We ran HISS on Cr2O3 (space group #167) (r2SCAN+U relaxed structure) and found that its computed least direct gap is 5.82 eV. Measurements on Cr2O3 (corundum, R-3c) find a smallest direct gap of 3.2 eV (film, 300 K, UV-Vis-IR absorption). When rock-salt SnTe (space group Fm-3m) is calculated with revPBE, the lattice constant a is 6.465 Å. Experimentally, SnTe (Fm-3m) has a = 6.298 Å (cubic). We ran r²SCAN on FeSi-type ReSi and found that its formation energy is -0.29 eV per atom. In the lab, it shows a formation enthalpy of -42.6 kJ/mol (298 K). When SbSeI (space group Pnma) is calculated with revPBE (remark: it relaxed far from the starting structure; without LO-TO splitting), the highest zone-center phonon frequency is 228 cm⁻¹. In experiments on SbSeI (Pnma), the highest zone-centre phonon is 207 cm⁻¹ (film, Raman). When Ni2TiAl (space group Fm-3m) is calculated with PBE+D3, the net magnetic moment is 0.00 μB per atom. When infinite-layer LaNiO2 is calculated with RPBE, the lattice constant a is 4.003 Å and the lattice constant c is 3.413 Å. Experiment gives it a = 3.958, c = 3.363 Å (infinite-layer tetragonal, 300 K, powder XRD). We ran SCAN on Ca2CuO3 (space group #71) and found that its formation energy is -2.45 eV per atom. When D022 TaPd3 is calculated with OFR2, the net magnetic moment is 0.00 μB per atom.